Task: estimate the PBE+D3(BJ) result for hexagonal VPBr (P-6m2).
Answer: volume 17.4 Å3/atom

Task: estimate the PBE result for cubic Si4Ge3C (P-43m) (+2% uniaxial strain along [111]).
Answer: volume 18.7 Å3/atom

Q: What does PBEsol give for SrMn2BiO6 (I4mm) (spins ferromagnetic)?
A: The volume is 11.4 Å3/atom.

Q: What does PBEsol give for tetragonal Pb3HfTi2O9 (lead hafnium titanium oxide) (P4mm)?
A: The volume is 12.9 Å3/atom.

Q: What does SevenNet-0 (machine-learned potential) give for Sr2RuSnO6 (I4/m) (at 5 GPa)?
A: The volume is 12.9 Å3/atom.

Q: What does PBEsol give for Li2Y (Fd-3m)?
A: The volume is 23.0 Å3/atom.

As measured, unstrained SrTiO3 (Pm-3m) has a volume of 11.91 Å³/atom (diffraction).
Task: estimate the r2SCAN result for cubic SrTiO3 (Pm-3m) (-1% uniaxial strain along [001]).
Answer: volume 11.9 Å3/atom

In experiments on RuAl (Pm-3m), the volume is 13.39 Å³/atom (diffraction).
Q: What does PBEsol give for B2 RuAl?
A: The volume is 13.2 Å3/atom.